First-principles data

According to r²SCAN, CuGaTeS(010) surface (Cc) has a valence band maximum below the vacuum level of 5.2 eV.

According to r2SCAN+rVV10, IrAl31Sb8As24 (Cm) (no spin) has a mean atomic volume of 24 Å^3/atom.

According to r²SCAN, ZrFe₃Co₃Ga₆ (P1̄) has a mean atomic volume of 14 Å^3/atom.

According to r²SCAN, CuGeO₃ (P2₁/c) has a mean atomic volume of 10 Å^3/atom. In experiments on CuGeO3 (Pmma), the volume is 11.95 Å³/atom (diffraction).

At the r2SCAN+rVV10 level, interstitial F in MgHg3Te4 (P-43m) shows a change in cell volume induced by one extra fluorine atom of -4.3 Å3 and a M_tot(host cell + one F atom) − M_tot(host cell) of 0.00 Bohr magnetons.

At the HSE level, TiSi₂O₆ (C2/c) shows a calculated direct gap E_g^dir of 5.25 eV.

At the r2SCAN+rVV10 level, Cd₁₂Zn₃SnSe₁₆ (I4̄3m) shows a formation energy per atom of -0.7 eV per atom.

According to HSE, Ca₃SnV₁₂O₃₂ (P1) (remark: the magnetic order is undecided) has a net spin moment of 0.1 μB/atom.

According to r2SCAN, against HSE06's band edges, a K dopant on a Ba site in Ba₃SrTi₄O₁₂ (I4mm) has a donor ionization energy of 3.03 eV, an acceptor level position above E_v of 0.29 eV and a min(E_T − E_V, E_C − E_T) for the deepest defect level of 0.29 eV.

According to r²SCAN, V₂InN (P6₃/mmc) has a bulk modulus of 133 GPa.

At the HSE level, Ba₂CuScO₄ (P4/mmm) shows a calculated direct gap E_g^dir of 3.54 eV, a calculated SOC-corrected band gap of 3.41 eV, a density of 5.46 g/cm3 and an energy above the lowest-energy combination of other phases of -41 meV/atom.

According to G₀W₀@r2SCAN, Cd₄BeTe₅ (I4̄) has a calculated electronic energy gap E_g in the G0W0 approximation of 2.19 eV.

At the r²SCAN level, MgRu₂O₆ (P3̄1m) shows a formation energy per atom of -1.5 eV per atom.

At the r²SCAN level, Y₂Si₃O₃N₄(201) surface (P2₁) shows a surface energy γ of 1.8 J m-2.

According to r²SCAN, In₄AsTe₃ (I4/mmm) has a formation energy per atom of -0.3 eV per atom.

According to HSE, Ba2InO3F (P4/nmm) has a calculated direct gap E_g^dir of 4.44 eV and a calculated SOC-corrected band gap of 3.62 eV. Experiment gives Ba2InO3F (P4/nmm) a band gap of 4.28 eV (powder, diffuse reflectance).

According to r²SCAN, LiInO2 (I41/amd) has a single-particle level of the hole polaron measured from the VBM of 1.32 eV and a self-trapping energy of the hole polaron of 0.249 eV.

According to r²SCAN, L12 Cu₃Al (Pm3̄m) has a mean atomic volume of 12 Å^3/atom.

At the DD-RSH-CAM with spin-orbit coupling level, Hg₃BeTe₄ (P4̄3m) shows a calculated VBM–CBM gap of 0.8 eV.

At the r²SCAN level, Hf₄FeN₂ (Cmcm) shows a modulus of rigidity (G) of 127 GPa and a Young's modulus E of 313 GPa.

According to r²SCAN, Al₄C₂SeS (Pc) has a formation energy per atom of -0.7 eV per atom.

According to r²SCAN, LiGdTe₂ (R3̄m) (anion: Te) has a hydrolysis energy (forming H₂Te) of -0.55 eV per H₂O.

At the r²SCAN level, a dilute In solute in MgHf5N6 (C2/m) shows an In solution energy E_sol of 2.84 eV, a ΔH_sol(In) at saturation of 2.84 eV and an In impurity relaxation volume Ω_rel of 2.6 Å3.

At the r2SCANh level, Ga₁₆AsN₁₅ (Im3̄m) shows a calculated VBM–CBM gap of 0.5 eV.

At the HSE level, Rb₂LiVO₄ (Cmc2₁) shows a calculated direct gap E_g^dir of 5.68 eV.

According to r²SCAN, Sc₂FeAl₄Si₂ (I4/mmm) has a mean atomic volume of 17 Å^3/atom.

According to r²SCAN, a neutral O vacancy in Ba₂ScInO₅ (Ima2) (under oxygen-rich conditions) has an E_f of 3.2 eV.

According to r²SCAN, interstitial Fe in Sc4C3 (I-43d) has a change in cell volume induced by one extra iron atom of 17.4 Å3 and a M_tot(host cell + one Fe atom) − M_tot(host cell) of 0.00 Bohr magnetons.

At the the study of a defect (r2SCAN, against HSE06's band edges, with one trapped carrier's self-interaction removed) level, a Ba vacancy in BaGe₂O₅ (Cmce) shows a formation energy of the defect with the Fermi level at mid-gap, under growth conditions that favour it of 2.17 eV.

At the r²SCAN level, NdTaO4 (P2/c) shows a density of 8.13 g/cm3 and an energy above the lowest-energy combination of other phases of -65 meV/atom.

According to r2SCAN+rVV10, against HSE06's band edges, a Te vacancy in CdZnTe₂ (I4̄2d) has a donor ionization energy of 1.21 eV, an acceptor level position above E_v of 1.62 eV and a min(E_T − E_V, E_C − E_T) for the deepest defect level of 0.67 eV.

According to HSE, pyrite-type CdS₂ has a calculated VBM–CBM gap of 2.2 eV.